First-principles data

Task: estimate the r2SCAN result for willemite-II Si3N4.
Answer: average volume per atom 9.6 Å³/atom
Measurements on Si3N4 (P63/m) find a volume of 10.39 Å³/atom (150 K, diffraction).

Task: estimate the r2SCAN result for TiFe5Al2 in I41/amd.
Answer: average volume per atom 12.8 Å³/atom

Q: What does HSE06 give for LiTlCl2 in I4/mcm?
A: The calculated energy gap is 2.51 eV.

Task: estimate the r2SCAN result for La4Au3Zn4Si3 in Amm2.
Answer: average volume per atom 22.1 Å³/atom